DFT results

* InMn2Hf3 (Cmmm), at the lattice parameters of Hf3Ti2In: r2SCAN+rVV10 net magnetization 0.91 μ_B/atom
* CaNi4O8 (R-3m), -1% uniaxial strain along [0001]: DFT-PBEsol net magnetization 0.14 μ_B/atom
* Mn3ZnC (Pm-3m), +2.4% biaxial strain in the (110) plane: MS-B86bl net magnetization 1.93 μ_B/atom [expt.: unstrained Mn3ZnC (cubic perovskite, Pm-3m): saturation moment per atom 0.942 μB (ferromagnetic cubic phase, extrapolated from 231 K)]
* Ba2V3O9 (P21): MS-PBEl net magnetization 0.07 μ_B/atom
* AlNi2Pd (P4/mmm), uniaxial [001] strain of -1.5%, laterally clamped: DFT (LDA) net magnetization 0.10 μ_B/atom
* AlCoF6 (R-3): DFT (LDA) net magnetization 0.50 μ_B/atom
* Mn2F3I (Cm): PBEsol+SOC (remark: not the ground state) net magnetization 1.67 μ_B/atom
* Fe5MnP (P4/mmm): DFT (r2SCAN) (remark: doubtful: it relaxed to a cell whose proportions differ from the given one's by over 8%) net magnetization 2.41 μ_B/atom
* CrV3B8 (P6/mmm): DFT-PBEsol net magnetization 0.06 μ_B/atom
* Cu2TiMg (P4/mmm): PBEsol+SOC net magnetization 0.10 μ_B/atom
* AgCo3C (Pm-3m): LDA (VWN) net magnetization 0.42 μ_B/atom
* GaMoOI4 (C2): LC-ωPBE net magnetization 0.14 μ_B/atom
* Fe2RuIrSr2Ge4 (C222): BEEF-vdW net magnetization 0.29 μ_B/atom
* FeF4 (Cmmm): r2SCAN+rVV10 (remark: not the ground state) net magnetization 0.00 μ_B/atom
* Fe2Cu4SiGeS8 (Pm): BEEF-vdW net magnetization 0.50 μ_B/atom
* MoRu (Pm-3m): optB86b-vdW+SOC net magnetization 0.21 μ_B/atom
* Ni2CoCr (P4/mmm), at the lattice parameters of CrCoPt2: HISS (remark: doubtful: it relaxed to a cell whose proportions differ from the given one's by over 8%) net magnetization 2.16 μ_B/atom
* CrZnF6 (R-3): vdW-DF-cx net magnetization 0.25 μ_B/atom
* In2Co6CN (Fm-3m): DFT (LDA) net magnetization 0.00 μ_B/atom
* CrSnO2 (P63/mmc): DFT-PBEsol net magnetization 0.73 μ_B/atom
* VClBr3 (Pmn21): HSE06+D3(BJ) net magnetization 0.20 μ_B/atom
* InVO2 (R-3m), +4.5% shear strain between [0001] and [1-100]: HSE03 net magnetization 0.50 μ_B/atom
* L21 AlFeCo2, (001) biaxial strain, ε = -2%: r2SCAN+rVV10 net magnetization 1.25 μ_B/atom [expt.: unstrained AlFeCo2 (L2_1 Heusler, partly disordered, Fm-3m): saturation moment per atom 1.323 μB (SQUID magnetometry)]
* Mn2SrP2 (P-3m1), at the lattice parameters of CaMn2P2: MVS net magnetization 1.01 μ_B/atom